## HgAl2C2 (P-3m1)
r²SCAN results
ρ: 7.014 g/cm3
average nearest-neighbour interatomic distance: 2.164 angstrom
lattice parameter a: 3.430 angstrom
cell parameter along the c axis: 6.473 angstrom
mean bond length between the Hg site and its 12 nearest neighbours: 2.918 angstrom

## ZrNbC2 (P4/nmm), SL with (m, n) = (2, 2)
GGA-PBEsol results
ρ: 7.309 g/cm3
average nearest-neighbour interatomic distance: 2.231 angstrom
lattice parameter a: 3.225 angstrom
cell parameter along the c axis: 9.092 angstrom
mean Zr–neighbor distance (6 nearest neighbors): 2.297 angstrom
mean Nb–neighbor distance (6 nearest neighbors): 2.259 angstrom

## BAlP2 (R3m)
GGA-PBEsol results
ρ: 2.619 g/cm3
average nearest-neighbour interatomic distance: 2.076 angstrom
lattice parameter a: 3.504 angstrom
cell parameter along the c axis: 17.84 angstrom
mean bond length between the B site and its 4 nearest neighbours: 2.074 angstrom

## Sc2SeN (P4/mmm)
GGA-PBEsol results
ρ: 4.887 g/cm3
average nearest-neighbour interatomic distance: 2.492 angstrom
mean Se–neighbor distance (6 nearest neighbors): 2.495 angstrom
mean N–neighbor distance (6 nearest neighbors): 2.495 angstrom

## YScTa2O8 (P2)
GGA-PBEsol results
ρ: 7.148 g/cm3
average nearest-neighbour interatomic distance: 1.965 angstrom
lattice parameter a: 4.961 angstrom
lattice parameter b: 5.652 angstrom
cell parameter along the c axis: 5.178 angstrom
interaxial angle β in the conventional cell: 93.41 deg

## Ca4SO3 (Pm-3m)
GGA-PBEsol results
ρ: 3.095 g/cm3
average nearest-neighbour interatomic distance: 2.526 angstrom
lattice parameter a: 5.052 angstrom
mean S–neighbor distance (6 nearest neighbors): 2.526 angstrom
mean O–neighbor distance (6 nearest neighbors): 2.526 angstrom

## Hf2MoNbN4 (I-4m2)
r²SCAN results
ρ: 11.32 g/cm3
average nearest-neighbour interatomic distance: 2.205 angstrom
lattice parameter a: 4.466 angstrom
cell parameter along the c axis: 8.852 angstrom
mean bond length between the Mo site and its 6 nearest neighbours: 2.234 angstrom

## ordered Sc0.5Ga0.5N (P-4m2)
GGA-PBEsol results
ρ: 4.633 g/cm3
average nearest-neighbour interatomic distance: 2.005 angstrom
lattice parameter a: 3.309 angstrom
cell parameter along the c axis: 4.671 angstrom
mean bond length between the Ga site and its 4 nearest neighbours: 1.984 angstrom

## Ge5C (I-4m2)
GGA-PBEsol results
ρ: 5.530 g/cm3
average nearest-neighbour interatomic distance: 2.264 angstrom
lattice parameter a: 3.739 angstrom
cell parameter along the c axis: 16.12 angstrom
mean bond length between the C site and its 4 nearest neighbours: 2.141 angstrom

## MgCuO2 (R3m)
r²SCAN results
ρ: 4.316 g/cm3
average nearest-neighbour interatomic distance: 1.937 angstrom
lattice parameter a: 3.202 angstrom
mean bond length between the Cu site and its 4 nearest neighbours: 1.963 angstrom

## Heusler HfNi2Sn
GGA-PBEsol results
ρ: 11.59 g/cm3
average nearest-neighbour interatomic distance: 2.682 angstrom
lattice parameter a: 6.193 angstrom
mean bond length between the Sn site and its 8 nearest neighbours: 2.682 angstrom
measured: density 11.35 g/cm³ (AlCu2Mn type, powder, X-ray density), a = 6.24 Å (diffraction)

## Ta2AgAl5 (P4/mmm)
r²SCAN results
ρ: 7.725 g/cm3
average nearest-neighbour interatomic distance: 2.751 angstrom
lattice parameter a: 3.891 angstrom
cell parameter along the c axis: 8.586 angstrom
mean bond length between the Ag site and its 12 nearest neighbours: 2.835 angstrom

## YP (Fm-3m)
GGA-PBEsol results
ρ: 4.525 g/cm3
average nearest-neighbour interatomic distance: 2.802 angstrom
lattice parameter a: 5.604 angstrom
mean bond length between the P site and its 6 nearest neighbours: 2.802 angstrom
measured: density 4.388 g/cm³ (X-ray), a = 5.662 Å (diffraction)

## wurtzite BP (P63mc)
r²SCAN results
ρ: 2.981 g/cm3
average nearest-neighbour interatomic distance: 1.957 angstrom
lattice parameter a: 3.188 angstrom
cell parameter along the c axis: 5.290 angstrom
shortest interatomic distance involving B: 1.957 angstrom
measured: BP (cubic, F-43m): density 2.9 g/cm³ (298 K)

## Lu2VAsO8 (I-4m2)
GGA-PBEsol results
ρ: 6.587 g/cm3
average nearest-neighbour interatomic distance: 1.798 angstrom
lattice parameter a: 6.995 angstrom
cell parameter along the c axis: 6.221 angstrom
mean V–neighbor distance (4 nearest neighbors): 1.709 angstrom
mean As–neighbor distance (4 nearest neighbors): 1.708 angstrom

## Al2Pt (I4/mmm)
r²SCAN results
ρ: 9.212 g/cm3
average nearest-neighbour interatomic distance: 2.584 angstrom
lattice parameter a: 3.381 angstrom
cell parameter along the c axis: 7.855 angstrom
mean bond length between the Pt site and its 12 nearest neighbours: 2.812 angstrom
measured: Al2Pt (Fm-3m): density 7.963 g/cm³ (X-ray)

## zinc-blende HfC (F-43m)
GGA-PBEsol results
ρ: 10.02 g/cm3
average nearest-neighbour interatomic distance: 2.173 angstrom
lattice parameter a: 5.017 angstrom
mean bond length between the Hf site and its 4 nearest neighbours: 2.173 angstrom
measured: HfC (NaCl type, Fm-3m): density 12.6 g/cm³

## La4Bi3Sb (Pm-3m)
GGA-PBEsol results
ρ: 7.791 g/cm3
average nearest-neighbour interatomic distance: 3.263 angstrom
lattice parameter a: 6.527 angstrom
mean Sb–neighbor distance (6 nearest neighbors): 3.263 angstrom
mean Bi–neighbor distance (6 nearest neighbors): 3.263 angstrom

## ZrNbSi (P3m1)
GGA-PBEsol results
ρ: 6.235 g/cm3
average nearest-neighbour interatomic distance: 2.560 angstrom
lattice parameter a: 3.426 angstrom
cell parameter along the c axis: 5.561 angstrom
mean bond length between the Zr site and its 6 nearest neighbours: 2.825 angstrom

## ZrVC2 (P4/mmm)
GGA-PBEsol results
ρ: 6.365 g/cm3
average nearest-neighbour interatomic distance: 2.190 angstrom
lattice parameter a: 3.146 angstrom
cell parameter along the c axis: 4.380 angstrom
mean bond length between the V site and its 6 nearest neighbours: 2.213 angstrom

## AlCu (R-3m)
GGA-PBEsol results
ρ: 5.654 g/cm3
average nearest-neighbour interatomic distance: 2.579 angstrom
lattice parameter a: 2.748 angstrom
cell parameter along the c axis: 12.20 angstrom
mean bond length between the Al site and its 12 nearest neighbours: 2.663 angstrom
measured: AlCu (η, C2/m): density 5.31 g/cm³

## C15 LaNi2
GGA-PBEsol results
ρ: 9.001 g/cm3
average nearest-neighbour interatomic distance: 2.704 angstrom
lattice parameter a: 7.232 angstrom
mean bond length between the Ni site and its 6 nearest neighbours: 2.557 angstrom
measured: a = 7.353 Å (diffraction)

## W2IrCu (Pmm2)
GGA-PBEsol results
ρ: 18.24 g/cm3
average nearest-neighbour interatomic distance: 2.686 angstrom
lattice parameter a: 2.720 angstrom
lattice parameter b: 4.374 angstrom
cell parameter along the c axis: 4.771 angstrom
mean bond length between the Cu site and its 12 nearest neighbours: 2.710 angstrom

## CaO, uniaxially strained by +3% along [001]
GGA-PBEsol results
ρ: 3.374 g/cm3
average nearest-neighbour interatomic distance: 2.370 angstrom
smallest first-neighbour distance of calcium: 2.370 angstrom
longest Ca bond length in the first coordination shell: 2.456 angstrom
average transverse strain: -0.578 %
measured: unstrained CaO (Fm-3m): density 3.35 g/cm³ (theoretical density)

## Hf4Ni4SnGe3 (P-43m)
GGA-PBEsol results
ρ: 10.66 g/cm3
average nearest-neighbour interatomic distance: 2.518 angstrom
lattice parameter a: 5.850 angstrom
mean Sn–neighbor distance (4 nearest neighbors): 2.578 angstrom
mean Ge–neighbor distance (4 nearest neighbors): 2.518 angstrom

## A15 V3Sn (Pm-3n)
r²SCAN results
ρ: 7.505 g/cm3
average nearest-neighbour interatomic distance: 2.540 angstrom
lattice parameter a: 4.935 angstrom
mean bond length between the Sn site and its 12 nearest neighbours: 2.759 angstrom
measured: a = 4.99 Å (polycrystal, powder X-ray diffraction)

## TiRuCN (P4/mmm)
GGA-PBEsol results
ρ: 7.526 g/cm3
average nearest-neighbour interatomic distance: 2.063 angstrom
lattice parameter a: 3.059 angstrom
cell parameter along the c axis: 4.126 angstrom
mean bond length between the Ru site and its 6 nearest neighbours: 2.130 angstrom

## MgAl2GeN4 (I-4)
GGA-PBEsol results
ρ: 3.882 g/cm3
average nearest-neighbour interatomic distance: 1.909 angstrom
lattice parameter a: 4.452 angstrom
cell parameter along the c axis: 8.933 angstrom
mean bond length between the Al site and its 4 nearest neighbours: 1.900 angstrom

## ordered Sn0.125Si0.875 (P3m1)
GGA-PBEsol results
ρ: 3.035 g/cm3
average nearest-neighbour interatomic distance: 2.383 angstrom
lattice parameter a: 3.914 angstrom
cell parameter along the c axis: 13.00 angstrom
mean bond length between the Sn site and its 4 nearest neighbours: 2.523 angstrom

## Ti2NbTaN4 (Cmmm)
r²SCAN results
ρ: 8.713 g/cm3
average nearest-neighbour interatomic distance: 2.150 angstrom
lattice parameter a: 6.122 angstrom
lattice parameter b: 8.647 angstrom
cell parameter along the c axis: 3.065 angstrom
mean bond length between the Ta site and its 6 nearest neighbours: 2.138 angstrom

## rock-salt MgS (Fm-3m), -3% uniaxial strain along [110]
GGA-PBEsol results
ρ: 2.740 g/cm3
average nearest-neighbour interatomic distance: 2.561 angstrom
smallest first-neighbour distance of sulfur: 2.561 angstrom
longest S bond length in the first coordination shell: 2.605 angstrom
average transverse strain: 0.668 %
measured: unstrained MgS (Fm-3m): density 2.7 g/cm³

## TiNbWAl5 (P4/mmm)
r²SCAN results
ρ: 6.046 g/cm3
average nearest-neighbour interatomic distance: 2.770 angstrom
lattice parameter a: 3.917 angstrom
cell parameter along the c axis: 8.225 angstrom
mean bond length between the W site and its 12 nearest neighbours: 2.815 angstrom